DFT results

L12 La3In (space group Pm-3m), +2% biaxial strain in the (110) plane, other dimensions held by DFT (PBE) → mean nearest-neighbor separation 3.590 Å, shortest bond length from La to its first coordination sphere 3.590 Å, longest La–neighbour distance in the first coordination sphere 3.662 Å
TaWS2Se2 (space group P3m1, No. 156), +0.75% biaxial strain parallel to (0001) by r2SCAN meta-GGA (remark: doubtful: the average over energy may be far from the value at the Fermi level itself, and can even change the other way) → electronic density of states near the Fermi level (within about 0.2 eV) 0.422 states/eV per atom
InGaP2 (space group P3m1) by DFT (PBE) → calculated direct band gap 0.716 eV [experiment: Ga0.5In0.5P (alloy, F-43m): band gap 1.9 eV (298 K, direct, random alloy (disordered Ga/In))]
SnZn2Se2Te (space group P3m1, No. 156) by rev-vdW-DF2 → volume 26.9 Å^3/atom
bcc indium metal by DFT (PBE) (remark: doubtful) → average electron speed at the Fermi level 14.36 10⁵ m/s
RbAg2I3 (space group Cmcm, No. 63) by SevenNet-0 (machine-learned potential) → min. optical phonon freq. at Γ (imag. as negative) 18.21 cm^-1
α-lithium aluminium oxide by HSE06+D3(BJ) → calculated direct band gap 8.119 eV
BiAlO3 (space group R3m, No. 160), -3% biaxial strain parallel to (0001) by PET-MAD-S 1.6 (machine-learned potential) → energy relative to the unstrained structure 26.01 meV/atom, direction-averaged in-plane stress σip (positive for tension) -13.33 GPa
FePt3 (space group P4/mmm, No. 123), +1.5% biaxial strain parallel to (001) by EAM (force field) → energy relative to the unstrained structure 4.900 meV/atom, direction-averaged in-plane stress σip (positive for tension) 3.678 GPa
CdPbSTe (space group R3m) by PET-OMat-S (machine-learned potential) → min. optical phonon freq. at Γ (imag. as negative) 53.66 cm^-1
Pb3Sn3WO12 (space group R3, No. 146) by DFT (PBEsol) → volumetric mass density 8.476 g cm⁻³, mean nearest-neighbor separation 2.066 Å, unit-cell parameter a 9.877 Å, c-axis lattice parameter 9.416 Å, avg. NN distance at the Sn site (4 neighbors) 2.066 Å
YScAuGa (space group P-43m, No. 215), -1.6% biaxial strain parallel to (001) by PET-OMAD-S (machine-learned potential) → energy relative to the unstrained structure 2.303 meV/atom, direction-averaged in-plane stress σip (positive for tension) -1.110 GPa
Na2TaNbO6 (space group R3, No. 146), +2% biaxial strain parallel to (0001) by DFT (PBE) → unit-cell parameter a 5.484 Å, c-axis lattice parameter 15.71 Å, volumetric mass density 5.063 g cm⁻³, mean nearest-neighbor separation 2.021 Å, shortest bond length from Nb to its first coordination sphere 1.917 Å, longest Nb–neighbour distance in the first coordination sphere 2.155 Å
RbAu4In2 (space group I4/mcm), -0.8% uniaxial strain along [001] by PET-MAD-S 1.6 (machine-learned potential) → volume 24.0 Å^3/atom [experiment: unstrained RbAu4In2 (I4/mcm): volume 23.06 Å³/atom (293 K, diffraction)]
CaZnCl4, two-dimensional crystal, under an in-plane biaxial strain of +1.5% by HSE06@PBE → calculated direct band gap 5.604 eV
Li2Fe2PAs (space group P4mm, No. 99), (110)-layered antiferromagnetic order by DFT (PBE) → volumetric mass density 4.580 g cm⁻³, mean nearest-neighbor separation 2.392 Å